KLuS₂ [No. 166]
functional: DFT-LDA
computed energy band gap: 2.00 eV
expt.: optical gap = 4.03 eV (at room temperature, by photoluminescence excitation, on Eu-doped single-crystalline platelets)

2H-CsNiF₃, ferromagnetic (0001) planes stacked antiferromagnetically
functional: SCAN0
remark: doubtful: it includes the strain energy of another functional's geometry
ΔE relative to the ferromagnetic (FM) start: 5.45 meV per Ni atom